Calculated properties

crystal  symmetry  system  theory  calculated band gap [eV]  observed
manganese mercury telluride Mn3HgTe4  P1  under uniaxial strain of +3% in the [010] direction  PBEsol+DMFT  0.9  -
Cu2CdGeSe4  I-4  on the lattice of Cu2ZnGeSe4  B1WC  1.1  unstrained Cu2CdGeSe4 (stannite, I-42m): band gap = 1.29 eV (300 K, indirect)
Zn3STe2  Cmc21  -  hybrid DFT (HSE06)  2.5  -
RbCsAg3AuAs2  Cm  lattice parameters set to RbCsAg3AuP2 values  DFT (PBEsol)  0.8  -
zinc-blende InSb  F-43m  -  SOGGA  0.0  band gap = 0.17 eV (sphalerite, 300 K, direct)
barium bismuth oxide BaBi2O4  C2/m  -  HISS  3.0  -
Al-La-Pt-Au compound AlLaPtAu  R3m  -  DFT (PBEsol)  0.0  -
Cd2Zn3S2Se3  Imm2  under uniaxial strain of -0.75% in the [010] direction  hybrid DFT (HSE06)  2.0  -
iron distannide  Fmmm  -  DFT (PBEsol)  0.0  -
rubidium lithium aluminum fluoride Rb2LiAlF6  P-3m1  -2% (11-20) biaxial strain  hybrid DFT (HSE06)  9.3  -
W-Mo-Ir-Ru compound WMoIrRu  Pmmm  -  hybrid DFT (HSE06)  0.0  -
Mg2Zn2SeTe3  P-4m2  lattice parameters set to Cd2Zn2SeTe3 values  hybrid DFT (HSE06)  2.4  -
copper(I) tetracyanoborate  P-43m  -2.4% (001) biaxial strain  r2SCAN+D4  3.4  -
La-Y-Au-Ga compound La5YAu4Ga2  I4mm  -  HSEsol  0.0  -
lanthanum lutetium oxide La4Lu2O9  P-3m1  -  hybrid DFT (HSE06)  5.5  -
L12 MnPt3  Pm-3m  +1.6% biaxial strain in the (110) plane, other dimensions held  DFT (r2SCAN)  0.0  -
ZnTa2N4  Fd-3m  -  DFT (r2SCAN)  0.6  -
Co-Sn compound CoSn  P21/m  -  hybrid DFT (HSE06)  0.0  CoSn (P6/mmm): band gap = 0 eV (metallic, no gap)
sodium tantalum selenide Na3TaSe4  I-42m  -  HISS  3.5  -
InAl2P2As  P3m1  +4.5% (10-10) biaxial strain  hybrid DFT (HSE06)  1.0  -
MgZn2CdTe2Se2  Pm  -  MS2  0.9  -
HfNbSn  I4/mmm  -  PBEsol+DMFT  0.0  -
ordered Ga0.6Al0.4As  I-4m2  -  DFT (PBEsol)  0.9  Ga0.6Al0.4As (alloy, F-43m): band gap = 1.92 eV (film, 296 K, band-edge photoluminescence peak energy, composition by AES)
beta-tungsten diphosphide  -  -  r2SCAN+SOC  0.0  band gap = 0 eV (a metal, no gap)